{"compound": "Cd7Al", "space_group": "Fm-3m, cubic", "method": "PBEsol+D3(BJ)-ATM", "bulk modulus B_0 [GPa]": 73}
{"compound": "TiP-type HfAs", "space_group": "P63/mmc", "system": "+2% biaxial strain in the (0001) plane", "method": "DFT (PBEsol)", "mean atomic volume [A^3/atom]": 19.8}
{"compound": "ScTiCu4In2", "space_group": "P4/mmm, tetragonal", "system": "ordered P4/mmm structure with 67% unlike-atom pairs", "method": "optPBE-vdW", "density of states N(E) averaged over approximately E_F ± 0.4 eV [states/eV per atom]": 0.796}
{"compound": "InAl3N4", "space_group": "Pm", "system": "+2% biaxial strain in the (001) plane", "method": "DFT (PBEsol)", "mean atomic volume [A^3/atom]": 11.9}
{"compound": "RbInBiH", "space_group": "R3m, rhombohedral", "method": "PET-OMAD-S (machine-learned potential)", "bulk modulus B_0 [GPa]": 20}
{"compound": "ScTi2BiO6", "space_group": "I4mm, tetragonal", "method": "MS-B86bl", "calculated E_g [eV]": 0.00}
{"compound": "FePt2Ni", "space_group": "I4/mmm, tetragonal", "method": "EAM (force field)", "lowest optical phonon frequency at Γ (imaginary shown as negative) [1/cm]": 90.93}
{"compound": "VSiP", "space_group": "P4/nmm, tetragonal", "system": "in the TaSiP lattice", "method": "SevenNet-l3i5 (machine-learned potential)", "single-crystal elastic constant C44 [GPa]": 50.94, "VRH Poisson's ratio": 0.332, "isotropic aggregate V_P [km/s]": 7.452, "transverse sound velocity v_t of the polycrystalline aggregate [km/s]": 3.741, "elastic Debye temperature θ_D [K]": 502.6}
{"compound": "YPd2Bi", "space_group": "P4/mmm, tetragonal", "system": "ordered P4/mmm structure with 67% unlike-atom pairs", "method": "TPSS", "calculated E_g [eV]": 0.00}
{"compound": "AlV3C2N2", "space_group": "P-6m2, hexagonal", "method": "HSE06 hybrid DFT", "maximum local spin moment [μ_B]": 1.050}
{"compound": "CaNi3Si2", "space_group": "P6/mmm, hexagonal", "system": "-1% isotropic strain within the (10-10) plane", "method": "PET-OMat-S (machine-learned potential)", "ΔE vs. the undeformed cell [meV atom⁻¹]": 2.281, "mean biaxial stress (tension positive) [GPa]": -2.628}
{"compound": "La2Rh3Zn", "space_group": "R-3m", "method": "vdW-DF3-opt1", "mean atomic volume [A^3/atom]": 18.6}
{"compound": "Pb4Po3Te", "space_group": "Pm-3m, cubic", "method": "HSE06 hybrid DFT", "VRH Poisson's ratio": 0.243, "isotropic aggregate V_P [km/s]": 2.845, "transverse sound velocity v_t of the polycrystalline aggregate [km/s]": 1.658, "elastic Debye temperature θ_D [K]": 165.6}
{"compound": "Co5In2Ni", "space_group": "R3m, rhombohedral", "system": "in the Co5Pd2Ni lattice", "method": "r2SCAN meta-GGA", "net magnetization [μ_B/atom]": 1.14}
{"compound": "Cd2Zn4S2TeSe3", "space_group": "Cm", "system": "-1% uniaxial strain along [001]", "method": "r2SCAN meta-GGA", "harmonic mean of the directional hole effective masses [mₑ]": 0.303, "ΔE vs. the undeformed cell [meV atom⁻¹]": 0.550, "axial stress under uniaxial loading (tensile positive) [GPa]": -0.645}
{"compound": "Cd2MgS3", "space_group": "Cc, monoclinic", "method": "r2SCAN meta-GGA", "G_VRH [GPa]": 18.35, "Hill-averaged Young's modulus [GPa]": 50.02, "VRH Poisson's ratio": 0.363, "isotropic aggregate V_P [km/s]": 4.668, "transverse sound velocity v_t of the polycrystalline aggregate [km/s]": 2.166}
{"compound": "Ba2Ag2TiSe4S", "space_group": "Cm, monoclinic", "method": "DFT (PBEsol)", "density of states N(E) averaged over approximately E_F ± 0.2 eV [states/eV per atom]": 0.133}
{"compound": "rutile-type nickelous fluoride", "method": "r2SCAN meta-GGA", "mean atomic volume [A^3/atom]": 11.0, "lab value": "volume 11.12 Å³/atom (diffraction)"}
{"compound": "YRu12B6", "space_group": "R-3m", "method": "MACE-MPA-0 (machine-learned potential)", "heat of formation [eV/atom]": -0.17}
{"compound": "RuAu6Al", "space_group": "P4/mmm", "method": "MACE-MPA-0 (machine-learned potential)", "remark": "doubtful: it relaxed to a cell whose proportions differ from the given one's by over 8%", "heat of formation [eV/atom]": 0.11}
{"compound": "rhombohedral zinc orthogermanate", "system": "-1% [0001] uniaxial strain", "method": "PET-OMAD-S+D3(BJ) (machine-learned potential)", "ΔE vs. the undeformed cell [meV atom⁻¹]": 0.635, "axial stress under uniaxial loading (tensile positive) [GPa]": -1.566}
{"compound": "phenanthrene (C14H10)", "system": "pressurized to 1 GPa", "method": "r2SCAN+D3(BJ)", "lowest optical phonon frequency at Γ (imaginary shown as negative) [1/cm]": 34.94}
{"compound": "CaSnTe2", "space_group": "P4/mmm, tetragonal", "method": "PET-MAD-S 1.6 (machine-learned potential)", "lowest optical phonon frequency at Γ (imaginary shown as negative) [1/cm]": -34.76}
{"compound": "Zn2PbS3", "space_group": "P-3m1, trigonal", "method": "HSE06 hybrid DFT", "remark": "doubtful: it includes the strain energy of another functional's geometry", "heat of formation [eV/atom]": -0.54}